Calculated properties

With r2SCAN meta-GGA, we obtain for hexagonal zirconium ruthenium niobium nitride (ZrRuNb2N4) (space group P-6m2, hexagonal) a density of states within about 0.2 eV of the Fermi energy of 0.460 states/eV per atom. With DFT (PBEsol), we obtain for AlB2-type VB2 (space group P6/mmm) a density of states within about 0.2 eV of the Fermi energy of 0.391 states/eV per atom, an average vF of 5.034 10⁵ m/s, a direction-averaged Drude plasma frequency of 6.206 eV, a basal-plane Drude plasma energy ħω_p of 5.913 eV, a Drude ħω_p (c-axis component) of 6.753 eV and a direction-averaged ρλ of 7.029 10⁻¹⁶ Ω m². With WC, we obtain for hcp La (space group P63/mmc) (at 4 GPa) a density of states within about 0.2 eV of the Fermi energy of 1.532 states/eV per atom and an average vF of 3.962 10⁵ m/s. With DFT (PBEsol), we obtain for LaGa2 (space group P6/mmm) a density of states within about 0.2 eV of the Fermi energy of 0.566 states/eV per atom, an average vF of 4.481 10⁵ m/s, an isotropic shear modulus μ (Hill approximation) of 56.40 GPa, a Hill-averaged Young's modulus of 134.8 GPa, a single-crystal elastic constant C11 of 164.9 GPa and a single-crystal elastic constant C12 of 41.30 GPa. Calculations on tetragonal Al2AsGaN4 (space group I-42m, tetragonal) with AM05 yield a density of states within about 0.2 eV of the Fermi energy of 0.112 states/eV per atom. With r2SCAN meta-GGA, we obtain for SrNi2Ge2 (space group I4/mmm) a density of states within about 0.2 eV of the Fermi energy of 0.580 states/eV per atom. Calculations on α-tin (space group Fd-3m, cubic) (+1% uniaxial strain along [111]) with PW91+SOC yield a density of states within about 0.2 eV of the Fermi energy of 0.071 states/eV per atom. Experimentally, W (Im-3m) has a product of resistivity and mean free path of 10.1 10⁻¹⁶ Ω m² (film, by Fuchs' model, Fuchs-Sondheimer fit of resistivity against thickness). Experimentally, unstrained W (Im-3m) has a plasma energy of 6.41 eV (Drude fit by eye to infrared optical constants) and a plasma energy of 6.2 eV (295 K, Drude fit). With DFT-LDA, we obtain for tungsten (-3% biaxial strain in the (001) plane, other dimensions held) a density of states within about 0.2 eV of the Fermi energy of 0.473 states/eV per atom, an average vF of 8.840 10⁵ m/s, a direction-averaged Drude plasma frequency of 8.718 eV, a basal-plane Drude plasma energy ħω_p of 8.790 eV, a Drude ħω_p (c-axis component) of 8.574 eV and a direction-averaged ρλ of 6.667 10⁻¹⁶ Ω m².